{"compound": "CaAlTaO5", "space_group": "C2/c", "method": "hybrid DFT (HSE06)", "energy of formation [eV per atom]": -3.16}
{"compound": "CdBiI2", "space_group": "R-3m, rhombohedral", "method": "rev-vdW-DF2", "energy of formation [eV per atom]": -0.40}
{"compound": "Zr2KTe3", "space_group": "P-6m2, hexagonal", "method": "r2SCAN+rVV10", "energy of formation [eV per atom]": -1.07}
{"compound": "SbBr3", "space_group": "P212121", "method": "r2SCAN+D3", "energy of formation [eV per atom]": -0.67, "measured": "formation enthalpy = -260 kJ/mol, or -0.674 eV/atom (298 K)"}
{"compound": "InCdYCa", "space_group": "F-43m, cubic", "method": "DFT (PBEsol)", "energy of formation [eV per atom]": -0.47}
{"compound": "HgCN2", "space_group": "P21/c", "method": "r2SCAN+D4", "energy of formation [eV per atom]": 0.42, "measured": "HgCN2 (phase not stated): formation enthalpy = 276 kJ/mol (298 K)"}
{"compound": "HgSiF6 (mercury(II) hexafluorosilicate)", "space_group": "R-3, rhombohedral", "method": "DFT (r2SCAN)", "energy of formation [eV per atom]": -2.74}
{"compound": "BPO4 (boron phosphate)", "space_group": "Pc, monoclinic", "method": "PBE0", "energy of formation [eV per atom]": -2.42}
{"compound": "CaPt5Si3", "space_group": "C2", "system": "no spin", "method": "DFT (r2SCAN)", "energy of formation [eV per atom]": -0.70}
{"compound": "PtRaSb", "space_group": "P-6m2, hexagonal", "method": "DFT (PBEsol)", "energy of formation [eV per atom]": -0.82}
{"compound": "MoCoP", "space_group": "Pnma", "method": "DFT (r2SCAN)", "energy of formation [eV per atom]": -0.56}
{"compound": "ZrHg3SiTe", "space_group": "P4/nmm", "method": "DFT (r2SCAN)", "energy of formation [eV per atom]": -0.45}
{"compound": "LaAu3TlIn3", "space_group": "Pmm2", "method": "DFT (r2SCAN)", "energy of formation [eV per atom]": -0.47}
{"compound": "corundum-type titanium(III) oxide", "space_group": "R-3c, rhombohedral", "method": "DFT (PBEsol)", "energy of formation [eV per atom]": -3.00, "measured": "formation enthalpy = -1520 kJ/mol (α, 298 K)"}
{"compound": "SnCa", "space_group": "P4/mmm, tetragonal", "method": "DFT (r2SCAN)", "energy of formation [eV per atom]": -0.69, "measured": "SnCa (Cmcm): formation enthalpy = -38 kcal/mol (298 K)"}
{"compound": "CuZrGeAs", "space_group": "P4/nmm, tetragonal", "method": "DFT (r2SCAN)", "energy of formation [eV per atom]": -0.66}
{"compound": "AlCuCo", "space_group": "P4mm, tetragonal", "method": "DFT (r2SCAN)", "energy of formation [eV per atom]": -0.25}
{"compound": "galena (lead sulfide)", "method": "DFT (r2SCAN)", "energy of formation [eV per atom]": -0.67, "measured": "formation enthalpy = -100.4 kJ/mol, or -0.5203 eV/atom (298 K)"}
{"compound": "Tl2SrTe2", "space_group": "P-3m1", "method": "DFT (r2SCAN)", "energy of formation [eV per atom]": -1.00}
{"compound": "K5Ti3O6F5", "space_group": "P21/m", "method": "r2SCAN+rVV10", "energy of formation [eV per atom]": -3.16}
{"compound": "Rh3Ru2ReLi2", "space_group": "P-6m2, hexagonal", "method": "DFT (r2SCAN)", "energy of formation [eV per atom]": -0.08}
{"compound": "NiLiKC2", "space_group": "Cm, monoclinic", "method": "r2SCAN+rVV10", "energy of formation [eV per atom]": 0.11}
{"compound": "GaBaSiH", "space_group": "P3m1, trigonal", "method": "hybrid DFT (HSE06)", "energy of formation [eV per atom]": -0.48}
{"compound": "Lu5BCF", "space_group": "P-3m1, trigonal", "method": "DFT (r2SCAN)", "energy of formation [eV per atom]": -1.02}
{"compound": "InYLi2O4", "space_group": "I-4m2, tetragonal", "method": "DFT (r2SCAN)", "energy of formation [eV per atom]": -2.52}
{"compound": "CuPd2Ca2", "space_group": "Immm, orthorhombic", "method": "DFT (r2SCAN)", "energy of formation [eV per atom]": -0.57}
{"compound": "LiZrCu2", "space_group": "Fm-3m", "method": "DFT (r2SCAN)", "energy of formation [eV per atom]": -0.02}
{"compound": "Sb2(AsO4)(PO4)", "space_group": "P21/m", "method": "DFT (r2SCAN)", "energy of formation [eV per atom]": -1.69}
{"compound": "GaPt3", "space_group": "I4/mcm, tetragonal", "method": "DFT (r2SCAN)", "energy of formation [eV per atom]": -0.48, "measured": "GaPt3 (Pm-3m): formation enthalpy = -165 kJ/mol (powder, direct synthesis calorimetry at 1373 K)"}
{"compound": "GaBaH4F", "space_group": "R3, rhombohedral", "method": "DFT (r2SCAN)", "energy of formation [eV per atom]": -1.05}
{"compound": "Mn2BaSb2", "space_group": "I4/mmm, tetragonal", "method": "DFT (r2SCAN)", "energy of formation [eV per atom]": -0.75}
{"compound": "Pb2Cd2Ba", "space_group": "I4/mmm, tetragonal", "method": "DFT (PBEsol)", "energy of formation [eV per atom]": -0.35}